CsCdF2I (Pmmm), +1% biaxial strain in the (001) plane
functional: PBE
lattice constant a: 4.134 Å
lattice constant b: 4.477 Å
lattice constant c: 15.16 Å
density: 4.856 g/cm³
mean distance to the nearest neighbour: 2.674 Å
shortest distance from F to its first shell of neighbours: 2.294 Å

Sn<sub>2</sub>CuAuNi<sub>4</sub> (Amm2)
functional: PBEsol
lattice constant a: 4.305 Å
lattice constant b: 5.627 Å
lattice constant c: 8.987 Å
density: 11.18 g/cm³
mean distance to the nearest neighbour: 2.565 Å
shortest distance from Cu to its first shell of neighbours: 2.549 Å

C40 WSi<sub>2</sub>, +0.8% biaxial strain parallel to (0001)
functional: PBE
lattice constant a: 4.652 Å
lattice constant c: 6.609 Å
density: 9.652 g/cm³
mean distance to the nearest neighbour: 2.574 Å
shortest distance from W to its first shell of neighbours: 2.587 Å
longest distance from W to its first shell of neighbours: 2.711 Å
experiment: unstrained WSi2 (CrSi2 type (C40), P6222): density = 10.12 g/cm³ (X-ray density); unstrained WSi2 (hexagonal, P6222): a = 4.614, c = 6.414 Å

T-CuLa<sub>2</sub>O<sub>4</sub> (I4/mmm), +3% biaxial strain parallel to (001)
functional: PBE
lattice constant a: 3.934 Å
lattice constant c: 12.85 Å
density: 6.770 g/cm³
mean distance to the nearest neighbour: 2.137 Å
shortest distance from Cu to its first shell of neighbours: 1.967 Å
longest distance from Cu to its first shell of neighbours: 1.967 Å
experiment: unstrained CuLa2O4 (Cmce): density = 7.03 g/cm³ (single crystal, annealed in N2); unstrained CuLa2O4 (tetragonal K2NiF4 type, I4/mmm): a = 3.778, c = 13.093 Å

Ga2TeSe (P-3m1), -1.5% uniaxial strain along [1-100]
functional: PBE+D3(BJ)
lattice constant a: 3.893 Å
lattice constant c: 16.31 Å
density: 5.318 g/cm³
mean distance to the nearest neighbour: 2.510 Å
shortest distance from Se to its first shell of neighbours: 2.512 Å
longest distance from Se to its first shell of neighbours: 2.525 Å

Hg2SSe (P3m1), -0.75% biaxial strain in the (0001) plane
functional: PBE
lattice constant a: 4.303 Å
lattice constant c: 7.144 Å
density: 7.423 g/cm³
mean distance to the nearest neighbour: 2.623 Å
shortest distance from Se to its first shell of neighbours: 2.682 Å
longest distance from Se to its first shell of neighbours: 2.714 Å

FeBiO<sub>3</sub> (R3c), +1% biaxial strain parallel to (0001)
functional: PBEsol
remark: not the ground state
lattice constant a: 5.514 Å
lattice constant c: 13.25 Å
density: 8.934 g/cm³
mean distance to the nearest neighbour: 2.039 Å
shortest distance from Bi to its first shell of neighbours: 2.373 Å
longest distance from Bi to its first shell of neighbours: 2.443 Å
experiment: unstrained FeBiO3 (rhombohedral R3c): density = 8.33 g/cm³ (powder, X-ray density, XRD Rietveld); unstrained FeBiO3 (rhombohedral, R3c): a = 5.563, c = 13.829 Å (ceramic, X-ray diffraction)

Mo<sub>3</sub>Hf<sub>3</sub>C<sub>2</sub>N<sub>4</sub> (P3m1)
functional: LDA
lattice constant a: 2.969 Å
lattice constant c: 16.95 Å
density: 11.59 g/cm³
mean distance to the nearest neighbour: 2.199 Å
shortest distance from C to its first shell of neighbours: 2.166 Å
longest distance from C to its first shell of neighbours: 2.297 Å

CaBe2Ge2-type Pt<sub>2</sub>SrAs<sub>2</sub>, +3% biaxial strain parallel to (001)
functional: PBEsol
lattice constant a: 4.565 Å
lattice constant c: 9.607 Å
density: 10.41 g/cm³
mean distance to the nearest neighbour: 2.680 Å
shortest distance from As to its first shell of neighbours: 2.492 Å
longest distance from As to its first shell of neighbours: 2.578 Å

TiP-type ZrAs (P6<sub>3</sub>/mmc)
functional: PBEsol
lattice constant a: 3.782 Å
lattice constant c: 12.83 Å
density: 6.946 g/cm³
mean distance to the nearest neighbour: 2.678 Å
experiment: a = 3.804, c = 12.867 Å (diffraction)

ZrHf<sub>5</sub>CN<sub>5</sub> (Cm), -1.6% strain applied along the [001] axis
functional: r²SCAN
lattice constant a: 16.81 Å
lattice constant b: 3.232 Å
lattice constant c: 5.495 Å
density: 12.56 g/cm³
mean distance to the nearest neighbour: 2.243 Å
shortest distance from Hf to its first shell of neighbours: 2.220 Å

Sr2HfTiO6 (P4/mmm), -2% biaxial strain in the (001) plane
functional: PBEsol
lattice constant a: 5.527 Å
lattice constant c: 4.061 Å
density: 6.660 g/cm³
mean distance to the nearest neighbour: 2.109 Å
shortest distance from O to its first shell of neighbours: 1.900 Å
longest distance from O to its first shell of neighbours: 2.030 Å